Formula, Space group, System, observed, Theory, Remark, Result
Cs3K2AuAs2, -, "(11-20) film, about 9 Å thick (on the ordered crystal's own axes)", -, DFT-PBEsol, -, E_vac − E_VBM 2.3 eV
CdSe, P42/mnm, -, CdSe (P63mc): volume 28.05 Å³/atom (diffraction), DFT-HSE06, -, atomic volume 31 Å³ per atom
(001)-oriented orthorhombic Ti6TaCo5 surface, Immm, 6.3 Å thin film, -, DFT-r2SCAN, doubtful, average DOS within approximately ±0.2 eV of the Fermi level 0.905 states/eV per atom; spin polarization around the Fermi energy -22.07 %; largest atomic spin magnetic moment 1.363 μ_B
cubic Th3P4, I-43d, "substitutional selenium impurity at the phosphorus site (SeP), 1-in-16 replacement", -, DFT-PBEsol, -, energy of substitution -0.6 eV